| formula | space group | case | theory | remark | result | observed |
|---|---|---|---|---|---|---|
| Ba2TiNbS6 | P-3m1, no. 164 | - | MACE-MPA-0 (machine-learned potential) | without LO-TO splitting | ω_max(Γ) 356 cm-1 | - |
| Li2BaTa2O7 | I4/mmm, no. 139 | uniaxial strain ∥ [110]: -0.75% | DFT (PBEsol) | - | cell volume per atom 12.0 Å³ per atom | - |
| CsKS | F-43m, no. 216 | - | r2SCAN+D4 | - | electron effective mass m* 0.37 m_0 | - |
| GeBiSbTe4 | - | freestanding sheet, uniaxial strain εxx = +3%, x ∥ shortest lattice vector | HSE06@PBE | - | computed min. direct gap 0.810 eV | - |
| Ni2Zn2SbAs | P4mm, no. 99 | uniaxial strain ∥ [001]: -1.5%, transverse dimensions constant | PET-OMat-S (machine-learned potential) | - | min. optical phonon freq. at Γ (imag. as negative) 85.65 cm-1 | - |
| Co (cobalt) | Fd-3m, no. 227 | - | r2SCAN meta-GGA | - | magnetic moment 1.85 μ_B/atom | Co (P63/mmc): saturation moment per atom 1.7 μB (0 K) |
| Si (silicon) | Ia-3, no. 206 | - | DFT (PBE) | - | vt (polycrystal) 5.115 km s⁻¹; elastic-constant Debye temperature TD 635.8 K | Debye temperature 517 K (polycrystal, calorimetric, low-temperature heat capacity); Si (Fd-3m): transverse speed of sound 5.84 km/s |
| GeSi3C3Sn | P3m1 | - | DFT-LDA | doubtful: it includes the strain energy of another functional's geometry | E_f 0.34 eV atom⁻¹ | - |
| MgGaAlO4 | Imma | - | DFT (PBEsol) | - | electron effective mass m* 0.32 m_0 | - |
| PtCuAl3 | P3m1, no. 156 | +1% (0001) biaxial strain | r2SCAN meta-GGA | without LO-TO splitting | ω_max(Γ) 378 cm-1 | - |
| Cu2NiPbS4 | I-4 | +0.8% uniaxial strain along [001] | SevenNet-0 (machine-learned potential) | - | energy relative to the unstrained structure 0.066 meV atom⁻¹; tension-positive uniaxial stress 0.133 GPa | - |
| WS2 (tungsten disulphide) | P63/mmc, no. 194 | uniaxial strain ∥ [1-100]: +1.5%, transverse dimensions constant | DFT (PBE) | - | hole eff. mass (directional harmonic avg.) 0.602 m_0 | WS2 (single-layer 2H, P63/mmc): hole mass 0.45 m_e (monolayer, doped, 85 K, ARPES) |
| BiSbSe3 | - | freestanding sheet | DFT (PBE) | - | ionization potential (IP) 5.74 eV | - |
| TiNbC2 | Imma, no. 74 | - | DFT (PBEsol) | - | E_f -0.81 eV atom⁻¹ | - |
| Ta2Te3Se | P3m1, no. 156 | - | DFT-LDA | - | E_f -0.45 eV atom⁻¹ | - |
| Nb3Tl | Pm-3n, no. 223 | - | DFT (PBEsol) | - | average DOS within approximately ±0.2 eV of the Fermi level 1.452 states/eV per atom | - |
| Sn5S2SeTe2 | I4mm, no. 107 | external pressure of 1.5 GPa | DFT (PBE) | - | volume change -3.803 % | - |
| ZrW4C5 | P-6m2, no. 187 | - | DFT-LDA | - | computed electronic band gap 0.00 eV | - |
| GaBNP | P3m1 | - | DFT (PBEsol) | - | cell volume per atom 11.7 Å³ per atom | - |
| Fe4CoPt2Ni | Amm2 | - | DFT (PBEsol) | - | cell volume per atom 12.1 Å³ per atom | - |
| ZrTi7N8 | P2/m | - | DFT (PBEsol) | - | E_f -1.95 eV atom⁻¹ | - |
| BaCaTi2O6 | Pmm2, no. 25 | - | DFT (PBE) | without LO-TO splitting | ω_max(Γ) 711 cm-1 | - |
| PbSiCTe | R3m, no. 160 | - | DFT-LDA | doubtful: the gap is so narrow that the bands may be crossed or inverted | computed min. direct gap 0.446 eV | - |
| Ge2SnC3 | P3m1, no. 156 | - | r2SCAN meta-GGA | - | ρ_calc 6.070 g/cm³; mean nearest-neighbour (NN) spacing 1.899 Å; length of lattice vector a 3.349 Å; unit cell dimension c 8.447 Å; average of the 4 shortest interatomic distances from the Sn site 2.137 Å | - |
| P2Se3 | - | sheet, +1% uniaxial strain in its plane, at right angles to a shortest lattice vector | HSEsol | doubtful: the k-points may have missed a band edge, or a crossing of bands | computed electronic band gap 2.60 eV | - |
| TaNbC2 | Imm2 | - | DFT (PBE) | - | cell volume per atom 11.6 Å³ per atom | - |
| Ge2Si3 | C2/m, no. 12 | +1% (001) biaxial strain | r2SCAN meta-GGA | - | maximum distance from Si to its first-shell neighbors 2.422 Å; perpendicular strain ε⊥ along the (001) normal -0.564 % | - |
| Ga2Al3N4As | Imm2, no. 44 | - | DFT (PBEsol) | - | cell volume per atom 12.7 Å³ per atom | - |
| Hf3Ti4N7 | Immm, no. 71 | - | r2SCAN meta-GGA | - | cell volume per atom 10.5 Å³ per atom | - |
| TaNbAsP | Imm2 | +2.4% biaxial strain in the (001) plane | WC | doubtful | ⟨vF⟩ 3.172 10⁵ m/s | - |
| In3GaO6 | R3, no. 146 | uniaxial strain ∥ [0001]: +2.4%, transverse dimensions constant | PET-MAD-S 1.6 (machine-learned potential) | - | energy relative to the unstrained structure 5.196 meV atom⁻¹; tension-positive uniaxial stress 5.740 GPa | - |
| MgO (magnesia) | - | - | vdW-DF-C09 | - | E_f -3.08 eV atom⁻¹ | formation enthalpy -143.84 kcal/mol (fcc, 298 K) |